compound  space group  case  method  remark  result  observed
Pd2Si  Fm-3m  Au on the Pd site, on 1 of 16 sublattice sites  AM05  doubtful: the average over energy may be far from the value at the Fermi level itself, and can even change the other way  near-Fermi-level density of states (DOS, window half-width ≈ 0.4 eV) 0.475 states/eV per atom  -
zinc-blende GaP  F-43m  (110) surface, 5.8 Å film  HSE06@PBE  -  IP 5.81 eV  ionisation energy 6.01 eV ((110) face)